Within DFT (LDA), HfGeO₄ (space group #115) (remark: doubtful) is found to have a hole mass (harmonic mean over directions) of 1.671 m_e. Within PET-OMat-S (machine-learned potential), CoCu₂Al₂ (space group #160) is found to have a volume of 13 Å³/atom. Within DFT-PBE, W2SeO9 (space group Cmmm) (on the lattice of W2MoO9) (remark: doubtful) is found to have a density of states within about 0.4 eV of the Fermi level of 0.312 states/eV per atom. LiCoHfO₄ (space group #74) was studied in DFT-r2SCAN, where its net magnetic moment equals 0.0 μB/atom. Within SCAN, HfZr₄O₁₀ (space group #139) (remark: doubtful: it includes the strain energy of another functional's geometry) is found to have a formation energy of -3.8 eV/atom. Sr₂CaTi₃O₉ (space group #65) (+2% uniaxial strain along [010]) was studied in DFT (LDA), where its energy relative to the unstrained cell equals 3.885 meV/atom and its uniaxial stress, positive in tension equals 5.703 GPa. LiAgF₄ (space group #14) (+4.5% uniaxial strain along [100], other dimensions held) was studied in PET-MAD-S 1.6+D3(BJ) (machine-learned potential), where its energy relative to the unstrained cell equals 7.119 meV/atom and its uniaxial stress, positive in tension equals 3.584 GPa. Within DFT (LDA), CdI2-type MgI₂ (-1% biaxial strain in the (0001) plane) is found to have a mean electron effective mass of 0.41 m_e. Sc₃In₃AlN₇ (space group #8) was studied in DFT-r2SCAN, where its hole mass (harmonic mean over directions) equals 0.750 m_e. Within MACE-MPA-0 (machine-learned potential), Na2MnF6 (space group Fm-3m) (remark: without LO-TO splitting) is found to have a highest zone-center phonon frequency of 591 cm-1. Sn₆SSe₅ (space group #12) was studied in PET-OMat-S (machine-learned potential), where its formation energy equals -0.4 eV/atom. Within GW (G0W0 from PBE), NbVO₅ (space group #8) (+3% biaxial strain in the (001) plane) is found to have a calculated band gap of 3.1 eV. Sc5In2N7 (space group I4/mmm) (-2.25% biaxial strain in the (001) plane, other dimensions held) was studied in PET-OMat-S (machine-learned potential), where its energy relative to the unstrained cell equals 18.31 meV/atom and its mean in-plane stress, positive in tension equals -11.65 GPa. Within AM05, Nb₂Si₃C₅ (space group #160) (remark: doubtful: it includes the strain energy of another functional's geometry) is found to have a formation energy of 0.1 eV/atom. Within DFT (LDA), Heusler LiAg2Sn (space group Fm-3m) is found to have a volume of 17 Å³/atom. In the lab, LiAg2Sn (Fm-3m) shows a volume of 17.90 Å³/atom (293 K, diffraction). Within SevenNet-l3i5 (machine-learned potential), CuInSn (space group #156) is found to have a shear modulus (Hill average) of 5.21 GPa, a Young's modulus (Hill average) of 15.13 GPa, an elastic constant C11 of 54.67 GPa, an elastic constant C12 of 49.48 GPa, an elastic constant C13 of 52.60 GPa and an elastic constant C33 of 84.40 GPa. monoclinic HfO₂ was studied in DFT (LDA), where its formation energy equals -3.9 eV/atom. Experiment gives it a formation enthalpy of -1144.7 kJ/mol (monoclinic, 298 K). Within DFT-PBEsol, K₃NbO₈ (space group #121) (-2% biaxial strain in the (110) plane) is found to have a calculated smallest direct gap of 2.952 eV. zinc-blende SnS was studied in rVV10, where its energy relative to the Pnma structure equals 320.6 meV/atom. Ba₂TiTaO₆ (space group #123) (-1% biaxial strain in the (110) plane) was studied in DFT-PBEsol, where its lattice constant a equals 5.704 Å, its lattice constant c equals 4.004 Å, its density equals 7.643 g/cm³, its mean distance to the nearest neighbour equals 2.169 Å, its shortest distance from O to its first shell of neighbours equals 1.996 Å and its longest distance from O to its first shell of neighbours equals 2.049 Å. yavapaiite-type BaGeP₂O₈ (-1% uniaxial strain along [100]) was studied in DFT-PBEsol, where its mean electron effective mass equals 0.63 m_e. RuNi₂Cu (space group #187) was studied in DFT-r2SCAN, where its density of states within about 0.2 eV of the Fermi level equals 1.025 states/eV per atom and its mean Fermi velocity equals 3.368 10⁵ m/s. Within PET-OMAD-S (machine-learned potential), NiAs-type PtSb is found to have a lowest optical phonon at the zone centre (negative if imaginary) of 51.45 cm⁻¹. Within rev-vdW-DF2, MgSnO₂ (space group #129) is found to have a volume of 17 Å³/atom. Ba₂ZrTiO₆ (space group #123) (+1% uniaxial strain along [001]) was studied in DFT-PBEsol, where its calculated band gap equals 1.8 eV. Experiment gives unstrained Ba2ZrTiO6 (alloy, Pm-3m) a band gap of 3.3 eV (diffuse reflectance). InGa4N5 (space group R3m) was studied in DFT (LDA), where its lattice constant a equals 3.217 Å, its lattice constant c equals 39.70 Å, its density equals 6.493 g/cm³, its mean distance to the nearest neighbour equals 1.939 Å, its shortest distance from In to its first shell of neighbours equals 2.063 Å and its longest distance from In to its first shell of neighbours equals 2.148 Å. Within PBE0@PBE, YNbO₄ (space group #13) (started as P2/c) is found to have a calculated band gap of 6.1 eV. As measured, YNbO4 (C2/c) has a band gap of 4.1 eV (powder, absorption edge and luminescence excitation). YGaAl₂N₄ (space group #156) (-3% uniaxial strain along [0001], other dimensions held) was studied in DFT-PBE, where its energy relative to the unstrained cell equals 11.19 meV/atom and its uniaxial stress, positive in tension equals -9.284 GPa. Within DFT-PBEsol, HgPbSe₂ (space group #123) (on the lattice of HgPbS2) is found to have a lowest optical phonon at the zone centre (negative if imaginary) of 21.87 cm⁻¹. Within DFT (LDA), GaAlSb₂ (space group #8) (-0.8% uniaxial strain along [001]) is found to have a lattice constant a of 16.03 Å, a lattice constant b of 4.308 Å, a lattice constant c of 10.18 Å, a density of 5.010 g/cm³, a mean distance to the nearest neighbour of 2.626 Å and a shortest distance from Ga to its first shell of neighbours of 2.616 Å. Within DFT-PBE, BaCu (space group #194) (+3.6% biaxial strain in the (11-20) plane) is found to have a volume of 38 Å³/atom. fluorite-type SnO2 (space group Fm-3m) was studied in DFT (LDA), where its density equals 7.892 g/cm³, its mean distance to the nearest neighbour equals 2.176 Å, its lattice constant a equals 5.024 Å and its mean distance from the Sn site to its 8 nearest neighbours equals 2.176 Å. Experiment gives SnO2 (P42/mnm) a density of 6.99 g/cm³.